First-principles data

GGA-PBE predicts that the (100) surface of PdNiGe2 (Pmn21) (7.0 Å film) has a WF of 4.5 eV. GGA-PBEsol predicts that a (110)-oriented surface of ZnO (P4₂/mnm) (film 13.7 angstroms in thickness) has a γ_surf of 1.0 J/m^2. LDA predicts that Be₂CaAs₂ (P-3m1) has a lattice parameter a of 3.815 angstrom, a lattice parameter c of 6.659 angstrom, a ρ of 4.115 g/cc, a mean distance to the closest neighbouring atom of 2.410 angstrom and a shortest interatomic contact of 2.293 angstrom. When Be2CaAs2 (P-3m1) is measured, a = 3.876 Å (Guinier powder X-ray diffraction). rSCAN predicts that a (11-20)-oriented surface of AlBN₂ (R3m) (film 4.3 angstroms in thickness) has a conduction band minimum below the vacuum level of 3.5 eV.